Calculated properties

Within SevenNet-l3i5 (machine-learned potential), Ag2PdSn (Pm) (-2% isotropic strain within the (001) plane) is found to have an average volume per atom of 18.1 Å^3/atom.
Within DFT (LDA), MoN3Ti2 (P-3m1) is found to have a density of states N(E) averaged over approximately E_F ± 0.2 eV of 0.516 states/eV per atom.
3C-CSi (uniaxial strain ∥ [110]: +3%, transverse dimensions constant) was studied in GFN1-xTB (tight binding), where its frequency of the lowest Γ-point optical mode (negative values denote imaginary frequencies) equals 636.0 cm⁻¹.
CdI2-type PtSe2 was studied in r²SCAN+rVV10 (remark: doubtful: it relaxed to a cell whose proportions differ from the given one's by over 8%), where its average volume per atom equals 21.2 Å^3/atom. Measurements on it find a volume of 20.18 Å³/atom (diffraction).
ordered Sc0.5Ga0.5N (P-4m2) (+4.5% [100] uniaxial strain) was studied in PET-OMat-S (machine-learned potential), where its average volume per atom equals 13.5 Å^3/atom.
CeSi (Pnma) (-1% [010] uniaxial strain) was studied in CHGNet 0.3.0 (machine-learned potential), where its strain energy equals 0.391 meV atom⁻¹ and its stress along the uniaxial loading direction (positive for tension) equals -0.540 GPa.
wurtzite AlN (P63mc) (+1% isotropic strain within the (0001) plane) was studied in PBE0@PBE, where its calculated E_g (direct) equals 6.024 eV. In experiments on unstrained AlN (wurtzite, P63mc), the band gap is 6.2 eV (300 K, direct).
Within DFT-PBE, Al2GaInN4 (P-42m) (remark: without LO-TO splitting) is found to have a highest Γ-point phonon frequency of 654 cm⁻¹.
Within DFT-PBEsol, Ba3NNa (P63/mmc) (-3% isotropic strain within the (10-10) plane) is found to have a density of states N(E) averaged over approximately E_F ± 0.2 eV of 0.730 states/eV per atom, a strain energy of 6.637 meV atom⁻¹ and a half-trace of the in-plane stress tensor (compression negative) of -0.857 GPa.
Within DFT (LDA), Al2InN3 (P3m1) (-3% isotropic strain within the (0001) plane) is found to have a strain energy of 26.95 meV atom⁻¹ and a half-trace of the in-plane stress tensor (compression negative) of -12.79 GPa.
Within DFT-r2SCAN, TiAl3 (Pmm2) is found to have a mass density of 3.357 g/cm3, a mean distance to the closest neighbouring atom of 2.785 Å, an a of 2.785 Å, a lattice parameter b of 4.668 Å, a c-axis length of 4.902 Å and a shortest Al nearest-neighbor distance of 2.785 Å. When TiAl3 (I4/mmm) is measured, the density is 3.371 g/cm³ (X-ray density).
B6Ba (Pm-3m) (+3% isotropic strain within the (111) plane) was studied in revPBE+D3(BJ), where its strain energy equals 19.79 meV atom⁻¹ and its half-trace of the in-plane stress tensor (compression negative) equals 9.324 GPa.
LiMg2Pt (Fm-3m) (-1% isotropic strain within the (001) plane) was studied in PET-OMAD-S (machine-learned potential), where its strain energy equals 0.798 meV atom⁻¹ and its half-trace of the in-plane stress tensor (compression negative) equals -0.785 GPa.
AuMgP (Pnma) was studied in DFT-PBE, where its mass density equals 7.782 g/cm3, its mean distance to the closest neighbouring atom equals 2.540 Å, its a equals 7.193 Å, its lattice parameter b equals 3.931 Å, its c-axis length equals 7.615 Å and its mean Au-site bond distance (CN = 4) equals 2.608 Å.
Within DFT-PBEsol, Bi4CaCd4Sr (P2/m) is found to have an a of 7.718 Å, a lattice parameter b of 4.805 Å, a c-axis length of 8.276 Å, a mass density of 7.646 g/cm3, a mean distance to the closest neighbouring atom of 3.018 Å and a lattice parameter β (conventional cell) of 90.19 °.
Co2NiRu2Si10 (R3m) was studied in WC, where its density of states N(E) averaged over approximately E_F ± 0.4 eV equals 0.340 states/eV per atom.
CdO7V2Zn (C2) was studied in DFT (LDA), where its formation enthalpy equals -2.24 eV atom⁻¹.
Within DFT-PBEsol, B3C3Ce (R3m) (+3% isotropic strain within the (0001) plane) is found to have an average volume per atom of 9.7 Å^3/atom.
NV (P63/mmc) (+1% isotropic strain within the (0001) plane) was studied in PET-OMat-S (machine-learned potential), where its strain energy equals 3.373 meV atom⁻¹ and its half-trace of the in-plane stress tensor (compression negative) equals 6.105 GPa.
Within PET-OMat-S (machine-learned potential), SnGe2O6 (C2) (-1.2% biaxial strain in the (001) plane) is found to have an average volume per atom of 15.4 Å^3/atom.
CrN2Ta (Imm2) was studied in MACE-MPA-0 (machine-learned potential), where its average volume per atom equals 9.7 Å^3/atom.
C3Mo2W (P-6m2) (+2% [1-100] uniaxial strain) was studied in PET-MAD-S 1.6 (machine-learned potential), where its average volume per atom equals 10.6 Å^3/atom.
Within PBE+D3(BJ), Ga3InSe2Te2 (P3m1) (-0.8% isotropic strain within the (0001) plane) (remark: without LO-TO splitting) is found to have a highest Γ-point phonon frequency of 291 cm⁻¹.
TiTa2Si6 (C222) (-1% uniaxial strain along [010]) was studied in PW91, where its density of states N(E) averaged over approximately E_F ± 0.2 eV equals 0.241 states/eV per atom.